crystal, space group, system, theory, result, expt.
HfSnPtTe6, "P3m1, #156", at 1.5 GPa, HSE06+D3(BJ), theoretical bandgap 0.00 eV, -
V4Re3, "I4/mmm, #139", -, DFT-PBEsol, theoretical bandgap 0.00 eV, -
hexagonal niobium diboride, -, +3.6% biaxial strain in the (10-10) plane, DFT-r2SCAN, cell parameter along the c axis 3.438 Å; volumetric mass density 6.510 g/cc; average nearest-neighbor distance ⟨dNN⟩ 1.995 Å; shortest center-to-vertex distance in the B coordination polyhedron 1.761 Å; longest center-to-vertex distance in the B coordination polyhedron 1.833 Å; out-of-plane strain normal to (10-10) -1.656 %, "unstrained NbB2 (hexagonal, P6/mmm): a = 3.102, c = 3.285 Å, density = 6.8 g/cm³ (298 K)"
3R graphite (carbon), -, -1% uniaxial strain along [0001], r2SCAN+rVV10, ⟨ε⊥⟩ -0.004 %, -
InBi, P-6m2, -, rev-vdW-DF2, volume 30.8 Å^3/atom, InBi (P4/nmm): volume = 29.88 Å³/atom (diffraction)
PbGeTe6, "P4/mmm, #123", +0.8% biaxial strain in the (110) plane, DFT-r2SCAN, out-of-plane strain normal to (110) -1.087 %, -
CuAgSb2Se4, "Pmn21, #31", on the lattice of CuAgSb2S4, DFT-r2SCAN, electron effective mass m* 0.38 m0, -
Ti4TaC5, "I4/m, #87", at 5 GPa, DFT-HSE06, volume 10.0 Å^3/atom, -